Simulation summary

Q: What does DD-RSH-CAM give for NbNO2F6 in C2/m, no. 12 (at 0.5 GPa)?
A: The computed band gap is 10.09 eV.

Q: What does hybrid DFT (HSE06) give for BaCaBi in P4/nmm, no. 129 (remark: without LO-TO splitting)?
A: The top optical phonon is 193 cm⁻¹.

Task: estimate the mBEEF result for HgGa4As4Se in R3m.
Answer: mean electron mass 0.03 electron masses

Task: estimate the r2SCAN+rVV10 result for In4NAs3 in P3m1, no. 156 (+1% uniaxial strain parallel to [0001]).
Answer: density of states within about 0.2 eV of the Fermi level 0.082 states/eV per atom, energy relative to the unstrained cell 0.845 meV/atom and uniaxial stress, positive in tension 1.111 GPa

Q: What does PET-MAD-S 1.6 (machine-learned potential) give for La3O4At in P4/mmm (remark: without LO-TO splitting)?
A: The top optical phonon is 481 cm⁻¹.

When Nb2O5 (orthorhombic T-phase, Pbam) is measured, the band gap is 3.42 eV (powder, UV-vis spectroscopy).
Q: What does hybrid DFT (HSE06) give for N-Nb2O5 in C2/m?
A: The computed smallest direct gap is 3.613 eV.

Q: What does SCAN+rVV10 give for IrSeF in P3m1, no. 156?
A: The computed band gap is 1.45 eV.

Q: What does HSE12 give for Li5PTe in P4/mmm (on the lattice of Li5PSe)?
A: The computed band gap is 2.03 eV.